Simulation summary

* Ge3Sn2C3 in P3m1, at 2 GPa: rev-vdW-DF2 cell length a 2.976 angstrom, unit-cell edge length c 16.50 angstrom, ρ 6.445 g/cm3, average nearest-neighbor distance 2.049 angstrom, min. Sn–1NN distance 2.210 angstrom, distance from tin to the furthest atom in its first coordination sphere 2.976 angstrom
* CaAg in Cmcm: r²SCAN cell length a 4.115 angstrom, cell length b 11.32 angstrom, unit-cell edge length c 4.617 angstrom, ρ 4.569 g/cm3, average nearest-neighbor distance 3.016 angstrom, min. Ag–1NN distance 2.846 angstrom; vs observed: a = 4.08, b = 11.48, c = 4.65 Å (diffraction, on the paper's own axes)